Computed values

[DD-PBE0] CaGeSe2 (Pm): calculated minimum direct band gap = 1.038 eV
[GW (G₀W₀@HSE06)] Hf3SnS8 (No. 3): calculated minimum direct band gap = 1.509 eV
[r²SCAN+D3(BJ)] CsKAg2O4 (No. 5), ε_biax = -2% in the (001) plane: calculated minimum direct band gap = 1.740 eV
[HSE06] RbLi5H4At2 (C222): calculated minimum direct band gap = 4.300 eV, directional harmonic mean hole mass ⟨1/mh*⟩⁻¹ = 1.178 m₀
[HSE06] GaB2NAs2 (No. 156), P = 1.5 GPa: calculated minimum direct band gap = 0.907 eV
[HSE06] ordered Ga0.4Al0.6N (No. 44), P = 5 GPa: calculated minimum direct band gap = 4.609 eV; vs expt.: Ga0.4Al0.6N (alloy, P63mc): band gap = 5.0 eV (film, 10 K, band-edge photoluminescence peak)
[M06-SX] InB3N4 (No. 215): calculated minimum direct band gap = 5.018 eV
[HSE06+D3(BJ)] arsenic selenide (No. 12), -1.5% axial strain in the [100] direction: calculated minimum direct band gap = 1.006 eV, E(ε) − E(0) = 0.904 meV/atom, σ (uniaxial, tension positive) = -0.943 GPa; vs expt.: unstrained As2Se3 (phase not stated): smallest direct gap = 2.0 eV (single crystal, 300 K, optical absorption)
[sX-LDA] ordered In0.6Al0.4Sb (No. 44): calculated minimum direct band gap = 0.541 eV
[EV93] magnesium germanium phosphide (No. 115): calculated minimum direct band gap = 0.740 eV; vs expt.: MgGeP2 (sphalerite, F-43m): band gap = 2.0 eV
[mBJ] KInF2Cl2 (No. 123): calculated minimum direct band gap = 5.924 eV
[r²SCANh] CaMo2O4 (I41/amd), +2.4% uniaxial strain along [100]: calculated minimum direct band gap = 1.899 eV, highest spin magnetic moment among all atomic sites = 2.275 Bohr magnetons
[HSE06] Rb2InBiI6 (No. 146), P = 3 GPa: calculated minimum direct band gap = 1.291 eV
[r2SCAN] MgScNO (No. 51): calculated minimum direct band gap = 2.666 eV
[B1WC] Sc2ZnGeN4 (I-4): calculated minimum direct band gap = 4.111 eV
[PBEsol] ordered ZnSe0.8Te0.2 (No. 119), ε_biax = +1% in the (100) plane: calculated minimum direct band gap = 0.863 eV